LiIr2AgO6 [R3] (-1% uniaxial strain along [11-20]) was studied in vdW-DF-cx, where its mean density of states in a window of roughly ±0.2 eV centred on E_F equals 0.621 states/eV per atom.
Within r²SCAN, Mg2Sn4Se5Te [P3m1] is found to have an average volume per atom of 26.2 Å³ per atom.
Within MVS, Mn2GeCl6 [C2/m] (remark: doubtful) is found to have a m_e* of 1.81 m0.
γ-trititanium pentoxide (+4.5% shear strain between [010] and [100]) was studied in GGA-PBEsol (remark: doubtful: the average over energy may be far from the value at the Fermi level itself, and can even change the other way), where its mean density of states in a window of roughly ±0.4 eV centred on E_F equals 0.695 states/eV per atom.
In2NP [P3m1] was studied in HSE, where its calculated bandgap energy equals 0.00 eV.
Within PET-OMat-S (machine-learned potential), Rb2VBr5 [I4mm] is found to have an average volume per atom of 38.6 Å³ per atom.
Within AM05, CrFeIr2 [Pmmm] (remark: doubtful: it relaxed to a cell whose proportions differ from the given one's by over 8%) is found to have an E_f of -0.13 eV/atom.
zinc sulphide [P6_3mc] (at 10 GPa) was studied in r²SCAN, where its average volume per atom equals 17.7 Å³ per atom. As measured, ZnS (4-layer polytype, P63mc) at ambient pressure has a volume of 19.81 Å³/atom (diffraction).